First-principles data

Formula  Space group  Case  Theory  Atomic volume [Å3/atom]  measured
hexagonal NaCoGeO4  P-6, hexagonal  NM calculation  r²SCAN  9.3  -
monoclinic NaCrP2S6  C2/c, monoclinic  -  r²SCAN+rVV10  21.8  -
orthorhombic TiOF  Pca2_1, orthorhombic  -  r²SCAN+U  10.5  -
RbLiLu2S4  R-3m  -  r²SCAN+rVV10  22.3  -
1T-Li2MnO2  -  -  r²SCAN  9.1  volume 9.38 Å³/atom (diffraction)
rhombohedral Cs3AgTeSe  R3c, rhombohedral  -  r²SCAN  49.2  -
jadeite-type NaAlGe2O6  C2/c, monoclinic  -  r²SCAN  11.1  -
tetragonal Ba2PbWO6  I4/m, tetragonal  -  r²SCAN  16.1  -